HSE06@PBE run on WMoS4, sheet, +6% uniaxial strain in its plane, at right angles to a shortest lattice vector finished: calculated smallest direct gap = 2.032 eV
HSEsol run on tetragonal ordered Hf0.5Zr0.25Ti0.25S2 [I-42m] finished: calculated smallest direct gap = 1.573 eV
HSE run on trigonal ordered In0.5Al0.5As0.5Sb0.5 [P3m1], +1.5% biaxial strain parallel to (10-10), zero out-of-plane strain (remark: doubtful: the step to a band edge, which was taken from another method's bands, may not hold here) finished: calculated smallest direct gap = 0.486 eV
optB88-vdW run on monoclinic ordered SnS0.5Se1.5 [P2/m], +1.2% equibiaxial strain in (001) (remark: doubtful) finished: calculated smallest direct gap = 0.598 eV
B3LYP run on tetragonal PbSnO3 [P4mm] finished: calculated smallest direct gap = 3.886 eV [experimental value: PbSnO3 (Fd-3m): band gap = 2.8 eV (powder, UV-vis diffuse reflectance)]
LDA run on orthorhombic ordered Ge0.125Si0.875 [Amm2], +1% [001] uniaxial strain, lateral dimensions fixed finished: calculated smallest direct gap = 0.579 eV
AM05 run on tetragonal La2ScAlO6 [P4/mmm], at 7.5 GPa finished: calculated smallest direct gap = 2.869 eV
LDA run on monoclinic GeSiN2O [Cm], -1.5% biaxial strain parallel to (001), zero out-of-plane strain finished: calculated smallest direct gap = 3.741 eV
GGA-PBEsol run on rhombohedral ordered KCl0.5Br0.5 [R-3m] finished: calculated smallest direct gap = 4.497 eV
PBE0@PBE run on monoclinic InGaAlP3 [Cm], -0.5% strain applied along the [010] axis finished: calculated smallest direct gap = 3.037 eV
GGA-PBE run on ordered In0.5Ga0.5Se, sheet, +1.6% uniaxial strain along the shortest lattice vector finished: calculated smallest direct gap = 1.413 eV
WC run on rhombohedral ScLaBiAlO6 [R3] finished: calculated smallest direct gap = 2.774 eV
LDA run on wurtzite MgSe, shear strain of +5.4% between the [0001] and [11-20] directions finished: calculated smallest direct gap = 2.212 eV [experimental value: unstrained MgSe (zinc blende, F-43m): band gap = 4.05 eV (300 K)]
AM05 run on rhombohedral Pb7S4Se3 [R-3m], ordered, space group R-3m, 43% unlike pairs finished: calculated smallest direct gap = 0.271 eV
GGA-PBEsol run on Pb2HfSnO6 [P4/mmm] finished: calculated smallest direct gap = 2.250 eV
GW (G0W0 from PBEsol) run on orthorhombic ordered In0.5Al0.5P0.5As0.5 [Pmm2] finished: calculated smallest direct gap = 1.476 eV